Crystal, Symmetry, System, Theory, Result, experiment
Rb2AgPS4, Ibam, -, r2SCAN+rVV10, volume 27 Å³/atom, -
NbNTe, P4/nmm, compare: mixture, GGA-PBE, band gap in PBE 0.00 eV, -
KMnBi intermetallic, "P4/nmm, #129", -, r²SCAN, calculated band gap 0.9 eV, -
silver beryllium sulfide (AgBe₃S₄), "P4̄m2, #115", -, r2SCAN+rVV10, volume 16 Å³/atom, -
copper niobium selenide (Cu₃NbSe₄), "P4̄2m, #111", -, vdW-DF-cx, magnetic moment 0.0 μB/atom, -
Pa2RuSb4, P-4m2, -, GGA-PBE, formation energy -0.5 eV/atom, -
thorium rhodium germanide (ThRhGe), "Pnma, #62", -, r²SCAN, formation energy -1.0 eV/atom, -
MoSi₃N₄F₄, "P3̄, #147", -, r2SCAN+rVV10, volume 12 Å³/atom, -
tantalum niobium rhenium boride (TaNbReB), "Amm2, #38", "wavelength: 633, thickness: 10", r²SCAN, share of sunlight that a flat surface absorbs 42 %; transmittance of daylight through a film 10 nm thick 17 %; width of the hyperbolic range of photon energy 0.00 eV; contrast of the reflectance between polarisations at 633 nm 3 points, -
magnesium zinc nitride (MgZn₂N₂), "P3̄m1, #164", -, HSE, calculated least direct gap 1.46 eV; density 5.56 g/cm³, -
LiLaBi2, P4/nmm, -, GGA-PBE, density 8.18 g/cm³; energy above competing phases -20 meV/atom; cohesive energy 3.49 eV/atom; states at Fermi level 0.38 per eV per atom, -
Ba(OH)Cl·2H₂O, "P4/nmm, #129", -, r²SCAN, density 3.18 g/cm³; energy above competing phases -15 meV/atom; cohesive energy 3.94 eV/atom, -
sodium thallium tin selenide (Na₃TlSnSe₄), "P4̄3m, #215", -, r²SCAN, density 3.67 g/cm³; energy above competing phases 88 meV/atom; cohesive energy 2.93 eV/atom, -
mercury iron selenide (HgFe₂Se₄), "Pc, #7", -, r2SCAN+rVV10, density 6.03 g/cm³; cohesive energy 3.35 eV/atom, -
alpha-magnesium antimonide, -, -, HSEsol, magnetic moment 0.0 μB/atom, -
cubic perovskite barium uranate(IV), -, -, r²SCAN, magnetic moment 0.4 μB/atom, -
calcium iron oxide (Ca₂FeO₄), "P31m, #157", "double counting: following, kelvin: 600", "PBEsol+DMFT at 600 K, paramagnetic", gap of the paramagnet by DMFT 1.3 eV; paramagnet's largest lasting local moment along one axis by DMFT 3.9 μB; largest instantaneous local moment along one axis by DMFT 3.98 μB, -
ordered ZnCr₂Se₀.₅S₃.₅, "R3m, #160", -, r²SCAN, formation energy -1.0 eV/atom, -
CsCl-type LiAu, Pm-3m, -, GGA-PBE, density 11.09 g/cm³; energy above competing phases -89 meV/atom; cohesive energy 2.87 eV/atom; states at Fermi level 0.24 per eV per atom, -
gadolinium tantalum nitride (GdTaN₂), "P6₃/mmc, #194", -, r²SCAN, bulk modulus 254 GPa, -
CoRu₂Ga₂Al intermetallic, "P4/mmm, #123", -, r²SCAN, density 9.20 g/cm³; energy above competing phases 50 meV/atom; cohesive energy 4.84 eV/atom; states at Fermi level 0.66 per eV per atom, -
Tl₃HgTeO₅, "P1̄, #2", -, DD-r2SCANH with spin-orbit coupling, excess of the least direct gap over the band gap by DD-r2SCANH 0.20 eV, -
MnSn intermetallic, "P6₃/mmc, #194", -, GGA-PBE, volume 20 Å³/atom, -
cubic double perovskite Sr₂CrSbO₆, -, -, GGA-PBE, largest atomic moment 2.34 μB; magnetisation 0.00 T; lead of parallel spins over the best other order -10 meV per magnetic atom, "Sr2CrSbO6 (P-1): ordered moment = 2.368 μB (for Cr, 2 K, neutron powder diffraction)"
ZnAlPSe, "Pmc2₁, #26", -, DD-RSH-CAM with spin-orbit coupling, calculated band gap 3.4 eV, -
ScRh4Al8, I4/mmm, -, GGA-PBE, volume 16 Å³/atom, -
caesium selenide (Cs₂Se), "Pnma, #62", -, rev-vdW-DF2, formation energy -1.1 eV/atom, -
cesium cobalt iron oxide (CsCoFeO₄), "I4̄, #82", -, r2SCAN+U, density 3.73 g/cm³; energy above competing phases 68 meV/atom, -
HfTaTeI₇, "P1̄, #2", -, r2SCAN+D4, magnetic moment 0.0 μB/atom, -
yttrium nickel iodide (Y₆NiI₁₀), "P1̄, #2", -, GGA-PBE, volume 39 Å³/atom, "volume = 36.06 Å³/atom (293 K, diffraction)"
NpH3, P63/mmc, -, r²SCAN, magnetic moment 0.0 μB/atom, -
thallium lead telluride (Tl₂PbTe₂), "R3̄m, #166", -, r2SCAN+rVV10, formation energy -0.4 eV/atom, -